Simulation summary

At the HSE level, AuS₂I in Pnnm, No. 58 shows a calculated least direct gap of 1.70 eV. According to r²SCAN, AlRu₂Sc₂Lu₄ in Immm, No. 71 has a density of 8.37 g/cm³, an energy above competing phases of 61 meV/atom, a cohesive energy of 5.00 eV/atom and a states at Fermi level of 0.57 per eV per atom. According to r2SCAN with spin-orbit coupling, TlCs₃PoS in P-1, No. 2 has a spin splitting at the valence edge in r2SCAN of 0.000 meV, a Rashba coefficient of the valence edge in r2SCAN of 0.00 eV Å, a spin splitting at the conduction edge in r2SCAN of 0.000 meV, a Rashba coefficient of the conduction edge in r2SCAN of 0.00 eV Å and a valley splitting of the valence edge in r2SCAN of 0.000 meV. At the r2SCAN+rVV10 level, InHgRbF₆ in Pmmm, No. 47 shows a shear modulus of 13 GPa and a Young's modulus of 34 GPa. According to r²SCAN, Pd₃Ir₃Co₂ in P-3m1, No. 164 has a formation energy of 0.02 eV/atom. At the r2SCAN+U+rVV10 level, Mn4NBr5 in P1 shows a formation energy of -0.93 eV/atom. As measured, GeO2 (rutile, P42/mnm) has a band gap of 4.6 eV (single crystal, spectroscopic ellipsometry). At the HSE level, pyrite-type GeO₂ shows a calculated band gap of 3.19 eV. According to HSE06+D3, BePbF₄ in Cmcm, No. 63 has a formation energy of -2.90 eV/atom. According to r2SCAN+rVV10, CuLuCsSe₃ in Cmcm, No. 63 (remark: the magnetic order is undecided) has a magnetic moment of 0.06 μB/atom. At the r²SCAN level, RbSrNb2O6 in P4/mmm shows a centre of the filled O p states of -5.21 eV. According to r²SCAN, zavaritskite (BiOF) has a formation energy of -1.94 eV/atom. At the PBEsol+DMFT at 600 K level, TiLi₂S₂ in P-3m1, No. 164 (double counting: following, kelvin: 600) shows a magnetic ions' share of the states at the poorer edge of that gap of 89 %. According to r²SCAN, BiPd₃ in P4/mmm, No. 123 has a formation energy of -0.23 eV/atom. According to r2SCAN+rVV10, Ni₄MgP₂ in P4₂/mnm, No. 136 has a magnetic moment of 0.00 μB/atom. According to r²SCAN, Cu₃SCl in Pm-3m, No. 221 has a volume of 17.0 Å³/atom. At the r²SCAN level, Al₃SbSe₄ in C2/m, No. 12 shows an electronic permittivity by r2SCAN of 5.61.